Calculated properties

When ordered Mg₀.₅Cd₀.₅Se₀.₅Te₀.₂₅S₀.₂₅ (space group P1) is calculated with SevenNet-0+D3(BJ) (machine-learned potential), the mean atomic volume is 27.6 Å3/atom. We ran r2SCAN meta-GGA on ScYO₂ (space group R3̄m) and found that its mean atomic volume is 15.6 Å3/atom. We ran vdW-DF3-opt1 on ordered ZrS₁.₇₅Te₀.₂₅ (space group R3m) and found that its mean atomic volume is 23.7 Å3/atom. We ran MEAM (force field) on CrMn₂Ni (space group P4/mmm) and found that its mean atomic volume is 12.0 Å3/atom. We ran HSE06 hybrid DFT on WGe (space group P213) (-4.5% uniaxial strain along [111]) and found that its mean atomic volume is 15.0 Å3/atom. When W₂AlSi₃ (space group P4mm) is calculated with DFT-LDA, the mean atomic volume is 13.6 Å3/atom. When ordered Ba₀.₂₅Ca₀.₂₅Sr₀.₅Au₂ (space group C2/m) is calculated with HSE06 hybrid DFT, the mean atomic volume is 25.9 Å3/atom. We ran r2SCAN meta-GGA on PtNi5 (space group P-6m2) (-1.5% biaxial strain in the (0001) plane) and found that its mean atomic volume is 11.5 Å3/atom. We ran PET-OMAD-S (machine-learned potential) on M'-LuTaO₄ (remark: doubtful: this method may have relaxed the cell to another structure than the given one) and found that its mean atomic volume is 12.5 Å3/atom. As measured, it has a volume of 11.92 Å³/atom (diffraction). When AgNiP (space group F4̄3m) is calculated with r2SCAN meta-GGA, the mean atomic volume is 15.0 Å3/atom. We ran r2SCAN meta-GGA on Mg₂NbPb (space group C2/m) and found that its mean atomic volume is 20.4 Å3/atom. When Sn₄Ge₂SeS₅ (space group Cm) is calculated with DFT (PBEsol), the mean atomic volume is 22.7 Å3/atom.